Simulation summary

Compound  Space group  Case  Functional  Remark  Highest zone-center phonon frequency [cm⁻¹]  experiment
YRh3C  Pm-3m  +1.5% uniaxial strain along [111]  DFT (PBEsol)  without LO-TO splitting  382  -
SrMg2N2  P4mm  -  DFT (PBEsol)  without LO-TO splitting  614  -
CuAu-ordered Ga2SbAs  P-4m2  -0.8% biaxial strain in the (100) plane  DFT (PBEsol)  without LO-TO splitting  248  -
InGaSe2  R3m  +2% biaxial strain in the (0001) plane  PET-MAD-S 1.6+D3(BJ) (machine-learned potential)  without LO-TO splitting  261  -
half-Heusler TiCoSb  F-43m  at 6 GPa  DFT (PBEsol)  without LO-TO splitting  283  TiCoSb (half-Heusler, F-43m) at ambient pressure: highest zone-centre phonon 264 cm⁻¹ (300 K, Raman spectroscopy)
MgAl2  Fd-3m  -  DFT (PBE)  without LO-TO splitting  434  -
D022 niobium trialuminide  -  -  PET-MAD-S 1.6 (machine-learned potential)  without LO-TO splitting  348  -
Co2NiSi6  I4/mmm  -2% uniaxial strain along [100]  DFT (PBE)  without LO-TO splitting  392  -
Pb2HfNbO6  Fm-3m  -  MACE-MPA-0 (machine-learned potential)  without LO-TO splitting  692  -
Sc2InAl2N5  R-3m  -  PET-MAD-S 1.6+D3(BJ) (machine-learned potential)  without LO-TO splitting  737  -
Al4PAs3  P3m1  -  DFT-LDA  without LO-TO splitting  437  -
RbGeBrI2  Cm  +3.6% uniaxial strain along [001]  PET-OMat-S (machine-learned potential)  without LO-TO splitting  189  -